Computed values

| Compound | Space group | Case | Method | Remark | Result | experimental value |
|---|---|---|---|---|---|---|
| Ga₇Te₁₀ | R32 | - | PBE | - | lattice constant a 14.71 Å; lattice constant c 18.16 Å | a = 14.323, c = 17.855 Å (diffraction) |
| BeS₂Sn | Cm | 2D form, 4 monolayers | PBE+D3(BJ) | - | cleavage energy 0.47 J/m2 | - |
| PtNi3Al4 | P4/mmm | (110) surface, 8.2 Å film | PBEsol | - | density of states within about 0.2 eV of the Fermi level 0.426 states/eV per atom | - |
| AlBGa₃In₃N₈ | Cm | - | PBE | - | hole mass (harmonic mean over directions) 0.321 m_e | - |
| AgKS₄Sb₂ | C2 | (100) slab, slab thickness = 6.8 Å | PBE+D4 | - | electron affinity 3.17 eV | - |
| TaGe2 | - | (0001) film, about 9 Å thick, with As for the outermost Ge | WC | - | density of states within about 0.2 eV of the Fermi level 0.411 states/eV per atom | - |
| Ir2Pt2GeSi3 | Pm | As substituting for Si (site 2 of 3), 16.7% As | SCAN | - | density of states within about 0.4 eV of the Fermi level 0.175 states/eV per atom | - |
| SrCaPbTiO6 | I-4 | - | PBEsol | - | formation energy -2.46 eV/atom | - |
| zinc blende GaN | F4̄3m | - | PBE | - | volume 11.8 Å³/atom | GaN (P63mc): volume 11.52 Å³/atom (diffraction) |
| Ga₂InN₄Sc | P1 | - | PBE | doubtful: it includes the strain energy of another functional's geometry | formation energy -0.59 eV/atom | - |
| MoSe₄W | P3̄m1 | Nb substituting for W (Nb_W), on 1 of 6 sublattice sites | PBE | doubtful: it includes the strain energy of another functional's geometry | substitution energy -0.84 eV | - |
| Bi₂S₂SeSn | Immm | - | PBE | - | volume 26.5 Å³/atom | - |
| stishovite (O₂Si) | - | (110) slab, slab thickness = 9.0 Å | HSE06@PBE | - | electron affinity 3.64 eV | O2Si (phase not stated): electron affinity 0.9 eV |
| AsIn₃P₂ | Imm2 | (010) slab, slab thickness = 19.2 Å | RPBE | - | electron affinity 4.30 eV | - |
| C₃HfTa₂ | Immm | -1.5% biaxial epitaxial strain on (001), i.e. {110} referred to the cubic parent cell | r²SCAN | - | density of states within about 0.4 eV of the Fermi level 0.256 states/eV per atom | - |
| Ru₃Sb | Pm3̄m | neutral vacant Ru site (Va_Ru), 32-atom supercell | PBE | - | density of states within about 0.4 eV of the Fermi level 1.562 states/eV per atom | - |
| InGa2As3 | Cm | - | PBEsol | - | calculated gap between filled and empty levels 0.078 eV | - |
| Au₂Y₃ | P4/mbm | - | r²SCAN | - | density of states within about 0.2 eV of the Fermi level 1.175 states/eV per atom | - |
| MgAg2La | Fm-3m | (110) surface, 5.0 Å film | PBEsol | - | mean distance to the nearest neighbour 2.875 Å; distance between the film's outermost nuclei 2.844 Å; shortest distance between two atoms 2.852 Å | - |
| Al3As2Sb | I-4m2 | neutral Al-on-As antisite, 30-atom cell, from the pure elements | revPBE+D3(BJ) | doubtful: it includes the strain energy of another functional's geometry | formation energy 3.50 eV | - |
| Au₃Zn | Pm3̄m | (111) slab, slab thickness = 7.0 Å | PBE | doubtful: it includes the strain energy of another functional's geometry | surface energy 0.59 J/m2 | - |
| C14 Mn₂Zr | P6₃/mmc | - | PBE | doubtful: it includes the strain energy of another functional's geometry | formation energy -0.20 eV/atom | formation enthalpy -74.1 kJ/mol (powder, high-temperature direct synthesis calorimetry) |
| wurtzite InSb | P6₃mc | (101̄0) slab, slab thickness = 8.1 Å | PBE | - | mean distance to the nearest neighbour 2.835 Å; distance between the film's outermost nuclei 6.091 Å; shortest distance between two atoms 2.798 Å | - |
| Be₂CaGe₂ | P4/nmm | - | PBEsol | - | lattice constant a 3.997 Å; lattice constant c 9.805 Å | a = 4.02, c = 9.92 Å (diffraction) |
| HfTiZr2O8 | I-42m | Nb substituting for Hf, 1 in 5 | PBEsol | - | net spin moment of the cell 1 μB; largest spin moment on one atom 0.448 μB | - |
| OSn | Pbcm | 2D form, 2 monolayers | vdW-DF-cx | - | electron affinity 2.96 eV | OSn (P4/nmm): electron affinity 3.8 eV (printed film about 4 nm thick, UPS) |
| AgCl₄In | C2/m | - | PET-OMat-S+D3(BJ) (machine-learned potential) | - | shear modulus (Hill average) 8.38 GPa; Young's modulus (Hill average) 21.81 GPa; Poisson's ratio (Hill average) 0.301 | - |
| CSi₅ | P6̄m2 | - | LDA | - | density of states within about 0.4 eV of the Fermi level 0.135 states/eV per atom | - |
| Au₄K₂LiNaS₄ | Imm2 | - | PBE | doubtful | lattice constant b 14.01 Å | - |
| MoS₂Se₂W | Pm | - | LDA | doubtful: it includes the strain energy of another functional's geometry | formation energy -0.85 eV/atom | - |
| AlGeLa | I4₁md | neutral vacant Ge site (Va_Ge), 30-atom supercell, elemental reference states | PBEsol | doubtful: it includes the strain energy of another functional's geometry | formation energy 2.29 eV | - |
| Bi₂Pt | I4/mmm | - | MACE-MPA-0 (machine-learned potential) | - | lowest optical phonon at the zone centre (negative if imaginary) 32.70 cm⁻¹ | - |